Computed values

r²SCAN gives ordered AlAs0.5Sb0.5 (space group R3m) (remark: without LO-TO splitting) a highest zone-center phonon frequency of 361 cm⁻¹. EAM (force field) gives AgTa3 (space group Pm-3m) (remark: without LO-TO splitting) a highest zone-center phonon frequency of 169 cm⁻¹. optB88-vdW predicts that ordered Ta0.5Nb0.5Ir (space group P4/mmm) (+1.6% biaxial strain in the (001) plane) (remark: without LO-TO splitting) has a highest zone-center phonon frequency of 222 cm⁻¹. MACE-MPA-0 (machine-learned potential) gives Al2YLaO6 (space group R32) (remark: without LO-TO splitting) a highest zone-center phonon frequency of 731 cm⁻¹. SevenNet-0 (machine-learned potential) gives In2ScAlN4 (space group P3m1) (remark: without LO-TO splitting) a highest zone-center phonon frequency of 658 cm⁻¹. MACE-MPA-0 (machine-learned potential) predicts that TaBiSr2O6 (space group I4/m) (remark: without LO-TO splitting) has a highest zone-center phonon frequency of 731 cm⁻¹. GGA-PBEsol gives zincblende MgSe (space group F-43m) (remark: without LO-TO splitting) a highest zone-center phonon frequency of 271 cm⁻¹. GGA-PBEsol gives alpha-cristobalite-like CO2 (space group P41212) (remark: without LO-TO splitting) a highest zone-center phonon frequency of 1244 cm⁻¹. When CO2 (alpha-CO2 (cubic), Pa-3) is measured, the highest zone-centre phonon is 2344 cm⁻¹ (film, 65 K, infrared transmission spectroscopy). GGA-PBE predicts that ordered Cs0.5Rb0.5Br (space group P-3m1) (remark: without LO-TO splitting) has a highest zone-center phonon frequency of 84 cm⁻¹. PBE+D4 predicts that NaLiC2 (space group Imm2) (+3% biaxial strain in the (010) plane, other dimensions held) (remark: doubtful; without LO-TO splitting) has a highest zone-center phonon frequency of 1857 cm⁻¹. SevenNet-0 (machine-learned potential) predicts that Ti2HfN3 (space group I4/mmm) (remark: without LO-TO splitting) has a highest zone-center phonon frequency of 556 cm⁻¹. PET-MAD-S 1.6 (machine-learned potential) gives Al3WN2 (space group Imm2) (remark: doubtful: it relaxed to a cell whose proportions differ from the given one's by over 8%; without LO-TO splitting) a highest zone-center phonon frequency of 708 cm⁻¹. GFN1-xTB (tight binding) predicts that wurtzite AlP (-2% uniaxial strain along [1-100]) (remark: without LO-TO splitting) has a highest zone-center phonon frequency of 384 cm⁻¹. SevenNet-l3i5 (machine-learned potential) gives PbZrSi2Ge4 (space group Pm) (remark: doubtful: it relaxed to a cell whose proportions differ from the given one's by over 8%; without LO-TO splitting) a highest zone-center phonon frequency of 341 cm⁻¹. MACE-MPA-0 (machine-learned potential) predicts that chalcopyrite CuGaSe2 (space group I-42d) (-1% uniaxial strain along [110]) (remark: without LO-TO splitting) has a highest zone-center phonon frequency of 225 cm⁻¹. Measurements on unstrained CuGaSe2 (I-42d) find a highest zone-centre phonon of 257 cm⁻¹ (polarised infrared reflectivity). MACE-MPA-0 (machine-learned potential) predicts that ordered Cd0.5Zn0.5SiO3 (space group R3) (remark: without LO-TO splitting) has a highest zone-center phonon frequency of 749 cm⁻¹.